compound & space group & case & method & result & experiment \\
\hline
Ni$_{12}$Zn$_2$P$_7$ & No. 174 & - & r²SCAN & total magnetic moment per atom 0.0 μ_B/atom & - \\
Cs$_3$Fe$_2$Cl$_9$ & No. 164 & - & r2SCAN+U+rVV10 & volume per atom 28 Å³/atom & Cs3Fe2Cl9 (P63/mmc): volume 28.79 Å³/atom (diffraction) \\
Ti$_2$MoZn & No. 225 & - & the learned potential PET-MAD, at its own relaxed structure and not DFT's & volume after relaxation with a machine learning potential 15.27 Å³/atom; E$_f$ (MLIP energies, MLIP-relaxed geometries) -0.258 eV/atom; ΔE$_{MLIP}$ vs. competing phases (all phases MLIP-relaxed) -28 meV per atom & - \\
ThOSe & P4/nmm & - & r2SCAN+rVV10 & computed band gap E$_g$ 1.2 eV & band gap 1.65 eV (single crystal, single-crystal optical absorption) \\
BiCuF$_6$ & No. 148 & - & HSE06 & computed band gap E$_g$ 2.1 eV & - \\
CrCO$_3$ & No. 12 & - & r2SCAN+U & E$_f$ -1.6 eV/atom & - \\
Gd$_2$YAl$_3$WO$_{12}$ & No. 1 & - & r2SCAN+U & calculated density 6.84 g/cm³ & - \\
Ba$_2$CrF$_6$ & No. 64 & - & r2SCAN+U & calculated density 5.17 g/cm³ & - \\
KTlO2 & R-3m & - & PBE & computed minimum vertical gap between the valence and conduction bands 0.99 eV & - \\
gamma-MnO$_2$ & No. 12 & element: Mn & PBEsol+U+V & average U value from linear response theory 7.73 eV; metal–ligand Hubbard ⟨V⟩ (LR) 1.39 eV; PBEsol+U+V d-orbital weight at the VBM 5 % & - \\
BaCu$_2$As$_2$ & No. 139 & - & HSEsol & computed band gap E$_g$ 0.0 eV & - \\
Li$_4$AgSbS$_4$ & No. 11 & - & r²SCAN & total magnetic moment per atom 0.0 μ_B/atom & - \\
GaVO$_4$ & No. 82 & - & r²SCAN & volume per atom 19 Å³/atom & - \\
Cr5B3 & I4/mcm & - & PBE & computed band gap E$_g$ 0.0 eV & band gap 0 eV (metallic, no gap) \\
YMgSn & No. 194 & - & r²SCAN & computed band gap E$_g$ 0.0 eV & - \\
orthorhombic CaH$_2$ & - & - & r2SCAN+rVV10 & total magnetic moment per atom 0.0 μ_B/atom & - \\
Ba$_2$Al$_3$Si & No. 187 & - & r²SCAN & calculated density 3.57 g/cm³; decomposition energy ΔE$_d$ (compound minus competing phases) 42 meV per atom; cohesive energy (E$_{coh}$) 3.60 eV/atom; DOS at E$_F$ 0.57 per eV per atom & - \\
Sc3IrC4 & C2/m & - & r²SCAN & calculated density 6.71 g/cm³; decomposition energy ΔE$_d$ (compound minus competing phases) -23 meV per atom; cohesive energy (E$_{coh}$) 6.83 eV/atom; DOS at E$_F$ 0.17 per eV per atom & - \\
Cd$_2$Mn$_3$O$_8$ & No. 12 & - & r2SCAN+U & relative volume change on filling with lithium 5.4 %; mean lithium intercalation potential 2.43 V; average binding energy of interstitial Li 2.43 eV/atom; moles of Li atoms taken up per mole of host formula units 1; ΔE vs. competing phases (Li-filled host) 38 meV per atom & - \\
LiCa$_2$C$_3$H & No. 127 & - & PBE & E$_f$ -0.3 eV/atom & - \\
OsAsTe & No. 14 & - & r²SCAN & K$_0$ 145 GPa & - \\
Rb2ThBr6 & P-3m1, No. 164 & - & r2SCAN+rVV10 & total magnetic moment per atom 0.0 μ_B/atom & - \\
ScTiN$_2$ & No. 166 & - & PBEsol, harmonic & PBEsol frequency of the lowest zone-center optical mode (imaginary given as negative) 228 cm^-1; PBEsol maximum zone-center phonon frequency without the nonanalytic term 633 cm^-1; PBEsol frequency of the softest cell-doubling mode (negative values denote imaginary modes) 163 cm^-1; most negative imaginary-mode wavenumber calculated with the PBEsol functional (0 if none) 0 cm^-1; maximum phonon frequency (PBEsol) 633 cm^-1; mean vibrational frequency calculated with the PBEsol functional 398 cm^-1 & - \\
Y$_2$MnSi$_2$ & No. 12 & - & r²SCAN & largest atomic magnetic moment 3.47 Bohr magnetons; magnetic polarization J 0.00 T; Fermi-level spin polarization magnitude 0.0 %; FM stabilisation energy against the most favourable competing order -146 meV per magnetic atom & - \\